First-principles data

Nb2GaC (R3m) by r2SCAN => mean atomic volume 14.4 Å³ per atom
orthorhombic ferric niobate (F222, orthorhombic) by HSE06 => enthalpy of formation -2.32 eV/atom
Na2SCl4IBr (I4) by PBEsol+D3 => calculated electronic band gap 1.14 eV
ZrTi2S2Se4 (P3m1), on the lattice of ZrSn2S2Se4 by HSE12s => calculated smallest valence-to-conduction band gap at the same k-point 0.968 eV
trigonal Zr2S2SeTe (P3m1, trigonal) by BEEF-vdW => density of electronic states g(E) within roughly 0.2 eV on either side of the Fermi level 0.275 states/eV per atom
monoclinic YLuGa2Te6 (Cm, monoclinic) by vdW-DF-cx => mean atomic volume 33.3 Å³ per atom
orthorhombic Mg2CdNi3Zn2 (Immm, orthorhombic), at the lattice parameters of Mg2CdPd3Zn2 by PBEsol (remark: without LO-TO splitting) => highest-frequency Γ mode without LO–TO splitting 263 1/cm
tetragonal Li2Cu (P4/mmm, tetragonal), at the lattice parameters of Ag2Cu by optB86b-vdW => density of electronic states g(E) within roughly 0.2 eV on either side of the Fermi level 0.380 states/eV per atom
orthorhombic Sc3CuGaAl2Ge2 (Amm2, orthorhombic) by HSE06 (remark: doubtful: it includes the strain energy of another functional's geometry) => enthalpy of formation -0.68 eV/atom
wurtzite zinc monoxide (P63mc, hexagonal) by BLYP (remark: without LO-TO splitting) => highest-frequency Γ mode without LO–TO splitting 513 1/cm; vs experiment: highest zone-centre phonon = 551.7 cm⁻¹ (single crystal, 10 K, inelastic neutron scattering)
BaSrTe2 (R-3m) by PET-MAD-S 1.6 (machine-learned potential) => ΔE (vs. P4/mmm phase) -17.58 meV atom⁻¹
Nb3AsP2 (Fdd2) by r2SCAN+SOC => calculated electronic band gap 0.00 eV
BaBiO2I (I4mm) by M08-HX => calculated electronic band gap 5.55 eV
AlBN2 (Pmc21), at 4 GPa by PET-OMat-S (machine-learned potential) => directionally averaged lattice thermal conductivity κ_L at 300 K 65.11 W/(m·K), average κ_L at 300 K (isotopically pure) 66.14 W/(m·K)
BaSrAl4O8 (P-31m) by MACE-MPA-0 (machine-learned potential) (remark: without LO-TO splitting) => highest-frequency Γ mode without LO–TO splitting 911 1/cm
tetragonal CuAgAl2Te4 (I-4, tetragonal) by optB88-vdW => calculated electronic band gap 1.02 eV
tetragonal Hf2ZrRh (P4/mmm, tetragonal), +0.8% [110] uniaxial strain by r2SCAN => frequency of the lowest Γ-point optical mode (negative values denote imaginary frequencies) 77.06 1/cm
ZnIn2Te4 (R3m) by rVV10 => mean atomic volume 34.4 Å³ per atom
Zr4V3CrGe4 (C2/m), at 10 GPa by PBEsol => density of electronic states g(E) within roughly 0.4 eV on either side of the Fermi level 0.486 states/eV per atom
hexagonal boron nitride (P-6m2, hexagonal), +1.5% [0001] uniaxial strain by r2SCAN+rVV10 => calculated smallest valence-to-conduction band gap at the same k-point 5.083 eV; vs experiment: BN (hexagonal layered, P63/mmc): smallest direct gap = 6.36 eV (film, 300 K, photocurrent excitation spectroscopy)
InSbO3 (R3m), at 4.5 GPa by PBEsol => low-frequency dielectric constant 10.7
hexagonal cadmium(II) telluride, +1% [0001] uniaxial strain by optB88-vdW => mean atomic volume 36.7 Å³ per atom; vs experiment: unstrained CdTe (F-43m): volume = 34.01 Å³/atom (diffraction)
tetragonal CdZn4O5 (I-4m2, tetragonal) by r2SCAN0 => calculated smallest valence-to-conduction band gap at the same k-point 2.899 eV
Ca3SeC3 (P-6m2) by B3LYP (remark: without LO-TO splitting) => highest-frequency Γ mode without LO–TO splitting 1739 1/cm